{"formula": "ZrBr", "sg": "R-3m", "xc": "PBE+D3(BJ)", "unit cell dimension a [Å]": 3.487, "c-axis lattice parameter [Å]": 27.99, "volumetric mass density [g/cc]": 5.784, "average nearest-neighbor distance [Å]": 2.762, "shortest center-to-vertex distance in the Zr coordination polyhedron [Å]": 2.762, "longest Zr–X distance (X = first-shell neighbor) [Å]": 3.083, "lab value": "a = 3.503, c = 28.071 Å (Guinier X-ray powder diffraction)"}
{"formula": "CrIr3 intermetallic", "sg": "Pm-3m", "xc": "PBEsol", "unit cell dimension a [Å]": 3.779, "volumetric mass density [g/cc]": 19.34, "average nearest-neighbor distance [Å]": 2.672, "lab value": "a = 3.801 Å (α', ordered Cu3Au type)"}
{"formula": "scandium aluminum indium nitride Sc3Al2InN6", "sg": "C2/m", "case": "+3% biaxial strain in the (001) plane", "xc": "PBEsol", "unit cell dimension a [Å]": 10.11, "b-axis lattice constant [Å]": 4.514, "c-axis lattice parameter [Å]": 6.169, "volumetric mass density [g/cc]": 4.870, "average nearest-neighbor distance [Å]": 2.105, "shortest center-to-vertex distance in the N coordination polyhedron [Å]": 2.015}
{"formula": "Fe5Co4Pt2Ni3 intermetallic", "sg": "P4mm", "case": "-3% uniaxial strain along [001]", "xc": "PBE", "unit cell dimension a [Å]": 2.922, "c-axis lattice parameter [Å]": 19.67, "volumetric mass density [g/cc]": 10.69, "average nearest-neighbor distance [Å]": 2.461, "shortest center-to-vertex distance in the Pt coordination polyhedron [Å]": 2.615, "longest Pt–X distance (X = first-shell neighbor) [Å]": 2.922}